First-principles data

formula & symmetry & case & method & remark & result & lab value \\
\hline
HfMoGe & Pnma & (001) surface, 4.1 Å film & BEEF-vdW & - & work function φ 4.51 eV & - \\
LaY4Bi4Sb & Immm & - & MACE-MPA-0 (machine-learned potential) & - & formation energy per atom -0.98 eV/atom & - \\
Ga2SeS & P2/m & sheet, 1 layer & rVV10 & - & valence band maximum below the vacuum level 6.07 eV & - \\
Ge$_{5}$Si$_{11}$ & No. 156 & C incorporated on the Ge sublattice (site 3 of 5), 1 out of 20 & GFN1-xTB (tight binding) & - & computed HOMO-LUMO energy gap ΔE$_{HL}$ 0.000 eV & - \\
Y$_{2}$Zr$_{2}$N$_{3}$ & No. 12 & (001) facet, 16.6 Å thin film & PBEsol & - & surface energy 1.87 J/m2 & - \\
AgIn$_{5}$Se$_{8}$ & No. 111 & - & WC & doubtful: the gap is so narrow that the bands may be crossed or inverted & computed VBM–CBM gap 0.14 eV & band gap 1.1 eV (polycrystal, UV-vis absorption edge) \\
Fe$_{6}$ZrGe$_{4}$ & No. 166 & (0001) facet, 13.1 Å thin film & PBEsol & not the ground state & magnetic moment per atom 1.05 μB/atom & - \\
Ti$_{2}$NbVO$_{8}$ & No. 44 & (100) facet, 9.8 Å thin film & HSE06 & - & computed VBM–CBM gap 0.00 eV & - \\
NaHg5S6 & P1 & close pair & MS-PBEl & doubtful: it includes the strain energy of another functional's geometry & pair interaction energy (negative = attractive) -0.508 eV & - \\
Ge$_{7}$C$_{5}$ & No. 8 & Al incorporated on the Ge sublattice (site 5 of 7), 1 out of 21 & MACE-MPA-0 (machine-learned potential) & doubtful: it relaxed to a cell whose proportions differ from the given one's by over 8% & substitutional energy -0.89 eV & - \\
TaNb3P4 & Cm & - & RPA@r²SCAN & - & mixing energy relative to TaP and NbP in the Cmcm structure 2.053 meV atom⁻¹ & - \\
V6WO12 & R-3 & - & PET-OMat-S (machine-learned potential) & - & bulk elastic modulus 181 GPa & - \\
Pt5Se9Te & P1 & neutral Pt vacancy (site 2 of 5), 30-atom cell, from the pure elements & HSE06 & doubtful: it includes the strain energy of another functional's geometry & formation energy 3.84 eV & - \\
Ca$_{3}$Ir$_{2}$Ga & No. 167 & - & MS1 & - & mean density of states in a window of roughly ±0.4 eV centred on E$_{F}$ 0.493 states/eV per atom & - \\
In3AsSb2 & P-4m2 & Si substituting for In (site 3 of 4), 1 in 12 & PET-OMat-S (machine-learned potential) & - & substitutional energy 0.98 eV & - \\
HfZrTi2Pd2 & I4/mmm & - & r2SCAN & - & formation energy per atom -0.47 eV/atom & - \\